compound  space group  case  functional  remark  result  experiment
SnSi4C  P3m1  neutral Si vacancy (next to 3 C and 1 Si), under -1.6% of biaxial strain in the (0001) plane (on the ordered crystal's own axes), 24-atom cell  LDA  -  DOS near EF (about ±0.4 eV) 0.256 states/eV per atom  -
Ta₆SnPb  Pm-3  neutral missing Sn atom (v(Sn)), 32-atom cell  PBE  doubtful: the average over energy may be far from the value at the Fermi level itself, and can even change the other way  DOS near EF (about ±0.4 eV) 1.042 states/eV per atom  -
La₂NiO₄  Fmmm  -  PBE+U  doubtful: the cell isn't fully relaxed  DOS near EF (about ±0.4 eV) 0.415 states/eV per atom; spin polarisation near the Fermi level -33.11 %; highest spin moment of any atom 0.942 μB  La2NiO4 (P42/ncm): ordered moment 1.7 μB (for Ni, roughly)
TiNbAl₆  C2/m  neutral missing Al atom (v(Al)) (next to 8 Al, 2 Nb and 2 Ti), 24-atom cell  LDA  -  DOS near EF (about ±0.4 eV) 0.485 states/eV per atom  -
ThSiS  I4/mmm  Al substituting for Si, 1 in 10  r2SCAN  doubtful  DOS near EF (about ±0.4 eV) 0.228 states/eV per atom  -
MoP (molybdenum monophosphide)  P6₃/mmc  substitutional C on the P site (C(P)), 25% C  WC  -  DOS near EF (about ±0.4 eV) 0.427 states/eV per atom  -
TaNb₂N₃  P-62m  neutral missing N atom (v(N)), 36-atom cell  revTPSS  -  DOS near EF (about ±0.4 eV) 0.191 states/eV per atom  -
SnSi₃Ge₂C₂  Cm  -  SCAN  -  DOS near EF (about ±0.4 eV) 0.132 states/eV per atom  -
Co3PdSi4  R3  -  PBE  -  DOS near EF (about ±0.4 eV) 0.351 states/eV per atom  -
GeSi₁₄C  P3m1  -  r2SCAN  -  DOS near EF (about ±0.4 eV) 0.058 states/eV per atom  -
AlB2-type manganese diboride  -  -  vdW-DF-cx  -  DOS near EF (about ±0.4 eV) 0.273 states/eV per atom; highest spin moment of any atom 2.146 μB  ordered moment 2.6 μB (powder, for Mn, neutron diffraction)
Si₃CGe₂  P3m1  neutral missing Ge atom (v(Ge)) (site 2 of 2), 24-atom cell  RPBE  -  DOS near EF (about ±0.4 eV) 0.237 states/eV per atom  -
TiPdNi₂Si₄  Pm  substitutional Al on the Si site (Al(Si)) (site 3 of 4), 6.25% Al  LAK  -  DOS near EF (about ±0.4 eV) 0.507 states/eV per atom  -
L10 ZnPd  -  substitutional In on the Pd site (In(Pd)), 1 in 16  PBE  -  DOS near EF (about ±0.4 eV) 0.286 states/eV per atom  -
VSiC₂  P3m1  substitutional Ga on the Si site (Ga(Si)) (site 2 of 2), 1 in 8  r²SCAN+SOC  doubtful: the average over energy may be far from the value at the Fermi level itself, and can even change the other way  DOS near EF (about ±0.4 eV) 0.366 states/eV per atom  -
Pd2As  P31m  neutral As vacancy (site 2 of 2), 27-atom cell  r2SCAN  -  DOS near EF (about ±0.4 eV) 0.409 states/eV per atom  -